DFT results

Crystal, Space group, Case, Theory, Computed band gap [eV], observed
Hf1 O4 Sn1, I4_1md, -, DFT-PBEsol, 2.2, -
ordered CaTe0.25S0.75, Pm-3m, -, DFT-PBE, 2.1, -
GaAlPSb, Pmm2, -, PBE+D3(BJ), 0.3, -
wurtzite BP, P63mc, -, r2SCAN+rVV10, 1.1, "BP (zinc blende, F-43m): band gap 1.97 eV (single crystal, 298 K, indirect, electroluminescence)"
tetragonal lead(II) titanate, P4mm, -1.6% (001) biaxial strain, PBE+U, 2.2, -
ordered BeTe0.5S0.5, P-4m2, -, GW (G0W0 from PBE), 2.5, -
C1 N1 Nb1 Ti1, P3m1, at the lattice parameters of NbMoCN, revPBE, 0.0, -
ZrPtGe, F-43m, -2% uniaxial strain along [110], PW91, 1.1, -
Mg1 Se3 Si1, R-3, -, PBE0@PBE, 2.2, -
C2 Hf1 Mo1 W1, R3m, -, r2SCAN+SOC, 0.0, -
rhombohedral tungsten(IV) sulfide, -, -, HSE06@PBE, 1.5, optical gap 2.07 eV (3R)
fcc elemental potassium, -, -, WC, 0.0, "K (Im-3m): band gap 0 eV (a metal, no gap)"
yttrium nickel borocarbide, I4/mmm, -1% (001) biaxial strain, DFT-PBEsol, 0.0, "unstrained YNi2B2C (I4/mmm): band gap 0 eV (a metal, no gap)"
Ga1 Ge1 H1 Sr1, P3m1, at the lattice parameters of BaGaGeH, GLLB-SC, 0.5, -
AlSb, F-43m, +3% uniaxial strain along [110], HSEsol, 1.5, "unstrained AlSb (sphalerite, F-43m): band gap 1.6 eV (298 K)"
Al2 In1 Sb3, P3m1, -, DFT-HSE06, 1.5, -
elemental gallium-I, -, under uniaxial strain of +1% in the [100] direction, revPBE+D3(BJ), 0.0, "unstrained Ga (Cmce): band gap 0 eV (a metal, no gap)"
Ga1 N2 Y1, P3m1, -, DFT-r2SCAN, 1.3, -
Br1 K1 O3, R3m, +2.4% (0001) biaxial strain, r2SCAN+D4, 4.2, -
C2 Si1 Ti1, R3m, +1% (0001) biaxial strain, PBE0, 2.8, -
rock-salt rubidium fluoride, -, -, HSE06@PBE, 7.8, band gap 10.3 eV (NaCl structure)
cadmium dichloride, Pnnm, at the lattice parameters of CaCl2, GLLB-SC, 4.2, "unstrained CdCl2 (phase not stated): band gap 6.7 eV (35 K, approximate, onset of interband transition above exciton peak, reflectance)"
ordered In0.5Al0.5P, P-4m2, at the lattice parameters of GaAlP2, DFT-PBEsol, 1.3, "In0.5Al0.5P (zincblende random alloy, F-43m): smallest direct gap 2.6 eV (film, low-temperature optical absorption)"
lithium calcium germanate, I-42m, +4.5% (001) biaxial strain, HSEsol, 5.6, -